## orthorhombic InGaAlSb3(100) [No. 44], t_film = 8.9 Å
PBEsol results
electron affinity χ: 4.02 eV

## monoclinic nickel tungstate
PBE results
maximum local spin moment: 1.555 Bohr magnetons
measured: ordered moment = 2.25 μB (single crystal, for Ni, single-crystal neutron diffraction)

## monoclinic HgZnS2O8 [No. 6]
PW91 results
calculated band gap: 2.39 eV

## Sr3Sc2Cu2O5S2 [I4/mmm], Se substituting for S, 1 in 4
TPSS results
remark: doubtful: it includes the strain energy of another functional's geometry
ΔE_sub: 0.05 eV